Calculated properties

Q: What does DFT (LDA) give for a (11-20)-oriented surface of CoAg in P-6m2 (5.3 Å thick layer)?
A: The theoretical band-gap energy is 0.00 eV.

Task: estimate the DFT (PBEsol) result for tin disulfide in Fdd2.
Answer: theoretical band-gap energy 1.85 eV
When SnS2 (hexagonal, P-3m1) is measured, the band gap is 2.22 eV (300 K).

Task: estimate the HSE06@PBE result for the (111) surface of K2S in Fm-3m (12.7 Å film).
Answer: theoretical band-gap energy 2.95 eV

Q: What does hybrid DFT (HSE06) give for antiferrodistortive strontium titanate?
A: The theoretical band-gap energy is 3.40 eV.
In experiments on it, the band gap is 3.22 eV (perovskite, single crystal, 8 K, photoluminescence).

Q: What does PBE0+D3(BJ) give for BaSrZrTiO6 in F-43m?
A: The theoretical band-gap energy is 4.71 eV.

Task: estimate the DFT (PBEsol) result for a (100)-oriented surface of EuMnCoAs2 in I-4m2 (5.9 Å thick layer).
Answer: theoretical band-gap energy 0.00 eV

Task: estimate the DFT (PBEsol) result for a (10-10)-oriented surface of NbSiC2 in P6_3mc (8.3 Å thick layer).
Answer: theoretical band-gap energy 0.00 eV

Task: estimate the PBE0@PBE result for a (010)-oriented surface of SnGe2N4 in P2_1/m (8.1 Å thick layer).
Answer: theoretical band-gap energy 1.82 eV

Q: What does DFT (PBE) give for a (10-11)-oriented surface of Li2HfN2 in P-3m1 (7.5 Å thick layer)?
A: The theoretical band-gap energy is 0.97 eV.

Task: estimate the HSEsol result for the (11-20) surface of HgZnTe2 in R3m (6.7 Å film).
Answer: theoretical band-gap energy 1.78 eV

Task: estimate the DFT (PBEsol) result for the (110) surface of PbBi in P4/mmm (12.5 Å film).
Answer: theoretical band-gap energy 0.00 eV

Q: What does HSE03 give for CsRb3IrCuC4 in P3m1?
A: The theoretical band-gap energy is 1.17 eV.

Q: What does DFT (PBE) give for a (100)-oriented surface of InGaAlSb3 in Imm2 (4.4 Å thick layer)?
A: The theoretical band-gap energy is 0.95 eV.

Q: What does HSE06@PBE give for 2H-WSSe in P63mc?
A: The theoretical band-gap energy is 1.23 eV.
In the lab, WSSe (P3m1) shows an optical gap of 1.84 eV (film, 1 layer, photoluminescence band centre).

Task: estimate the PBE+D4 result for Ga2NP in R3m.
Answer: theoretical band-gap energy 0.00 eV

Task: estimate the hybrid DFT (HSE06) result for a thin (001)-oriented layer of rubidium borohydride (thickness: approx. 10 Å, indexing: ordered cell, substitution: F for outermost H).
Answer: theoretical band-gap energy 6.67 eV

Q: What does HSE06@PBE give for a two-dimensional structure of indium monoselenide in R3m (1 monolayer)?
A: The theoretical band-gap energy is 2.37 eV.
As measured, InSe (gamma, layered, R3m) has an optical gap of 1.9 eV (few layers, 2 layers, photoluminescence).

Q: What does PW91 give for the (100) surface of HfTiO4 in C2/m (5.0 Å film)?
A: The theoretical band-gap energy is 2.32 eV.
As measured, HfTiO4 (orthorhombic, Pbcn) has an optical gap of 3.42 eV (film, annealed, indirect allowed transition, XPS Hf:Ti 0.38:0.62, optical absorption).

Task: estimate the hybrid DFT (HSE06) result for a sheet of SnSSe in C2/m (1 layer).
Answer: theoretical band-gap energy 1.65 eV
In the lab, SnSSe (alloy, P-3m1) shows a band gap of 1.59 eV (nanostructure, diffuse reflectance).

Task: estimate the PBE+D2 result for a two-dimensional structure of niobium disulfide in P-3m1 (3L).
Answer: theoretical band-gap energy 0.00 eV
In experiments on bulk NbS2 (P63/mmc), the band gap is 0 eV (a metal, no gap).

Task: estimate the vdW-DF-cx result for CaZn5 in P6/mmm.
Answer: theoretical band-gap energy 0.00 eV

Task: estimate the rVV10 result for SnWS2Se2 in P3m1.
Answer: theoretical band-gap energy 0.00 eV

Task: estimate the DFT (LDA) result for Mg2CdSe2S in Cmc21.
Answer: theoretical band-gap energy 2.13 eV

Q: What does DFT (PBE) give for a (001)-oriented surface of tetragonal strontium molybdate (6.1 Å thick layer)?
A: The theoretical band-gap energy is 3.81 eV.

Task: estimate the HSE06@PBE result for ordered GaTe0.5Se0.5 in P6_3mc.
Answer: theoretical band-gap energy 1.06 eV
Experimentally, GaTe0.5Se0.5 (alloy, monoclinic, C2/m) has a band gap of 1.8 eV (nanostructure, photoluminescence).

Task: estimate the DFT (PBEsol) result for Pb2PF in R-3m.
Answer: theoretical band-gap energy 0.00 eV

Q: What does DFT (PBE) give for a (11-20)-oriented surface of ScGaAlN3 in P3m1 (7.6 Å thick layer)?
A: The theoretical band-gap energy is 0.87 eV.

Q: What does DFT (PBEsol) give for B2 PtAl in Pm-3m?
A: The theoretical band-gap energy is 0.00 eV.
As measured, PtAl (P213) has a band gap of 0 eV (a metal, no gap).

Q: What does AM05 give for a (001)-oriented surface of GeSi2 in C2/c (H-terminated 16.2 Å slab)?
A: The theoretical band-gap energy is 0.63 eV.

Task: estimate the PBE0@PBE result for a (110)-oriented surface of ordered Ga0.5Al0.5N in P4/mmm (14.5 Å thick layer).
Answer: theoretical band-gap energy 2.67 eV

Task: estimate the DFT (PBE) result for CaFCl in P6_3/mmc.
Answer: theoretical band-gap energy 5.54 eV

Task: estimate the DFT (LDA) result for a two-dimensional structure of SnSb2Te4 in R-3m (2L).
Answer: theoretical band-gap energy 0.32 eV